Calculated properties

C5H3BrN2O2 (space group P1), at 4 GPa by PET-MAD-S 1.6+D3(BJ) (machine-learned potential) -> atomic volume 9.9 A^3/atom
CdAl2SnO6 (space group P-3m1), +2% biaxial strain in the (0001) plane by MACE-MPA-0+D3(BJ) (machine-learned potential) -> atomic volume 11.5 A^3/atom
TaRhCoPt (space group Pmmm, orthorhombic), [001] axis strained uniaxially by -0.5% by r²SCAN -> atomic volume 14.1 A^3/atom
monoclinic NiWO4, [010] axis strained uniaxially by +4.5% by GGA-PBEsol -> atomic volume 10.6 A^3/atom; vs experiment: unstrained NiWO4 (P2/c): volume 10.65 Å³/atom (diffraction)
hexagonal Ce2O3, biaxially strained by -1.5% in the (11-20) plane by SevenNet-l3i5 (machine-learned potential) -> atomic volume 15.2 A^3/atom; vs experiment: unstrained Ce2O3 (P321): volume 15.80 Å³/atom (diffraction)
B2 PdAl (space group Pm-3m, cubic), [111] axis strained uniaxially by +0.5% by r2SCAN+rVV10 -> atomic volume 14.1 A^3/atom
NbNi7 (space group P-6m2, hexagonal) by SevenNet-l3i5 (machine-learned potential) -> atomic volume 11.5 A^3/atom
Ti2Co4CuRh (space group P4/mmm, tetragonal), at p = 10 GPa by PET-OMat-S (machine-learned potential) -> atomic volume 11.5 A^3/atom